DFT results

HSE06+BSE predicts that Rb2SiH6 (Fm-3m) has an electron–hole binding energy of the lowest direct excitonic state of 0.797 eV and a real part of the complex refractive index at 589 nm with excitonic effects of 1.852.
evGW0@r2SCAN predicts that B4N3P (Cm) (-1% biaxial strain in the (001) plane) has a calculated electronic band gap of 1.85 eV.
WC predicts that Al2In4PSb5 (P3m1) (+3% biaxial strain in the (0001) plane, other dimensions held) has a calculated electronic band gap of 0.00 eV.
r2SCAN meta-GGA gives Sn3SbO4F3 (R3) a mh* (harmonic average over directions) of 2.267 mₑ.
HSE06 hybrid DFT predicts that Zn4Si3GeN8 (P1) (at 1.5 GPa) has a calculated direct band gap of 4.684 eV.
As measured, AlCu (C2/m) has a volume of 14.03 Å³/atom (diffraction). GGA-PBEsol gives AlCu (Pm) a cell volume per atom of 13.2 Å³ per atom.
HSE06 hybrid DFT gives AgMgZn4 (P-6) a cell volume per atom of 16.1 Å³ per atom.
r2SCAN meta-GGA predicts that PbBeSb2 (I-42d) (+1% biaxial strain in the (100) plane) (remark: without LO-TO splitting) has a maximum zone-center phonon frequency (no LO-TO splitting) of 460 cm⁻¹.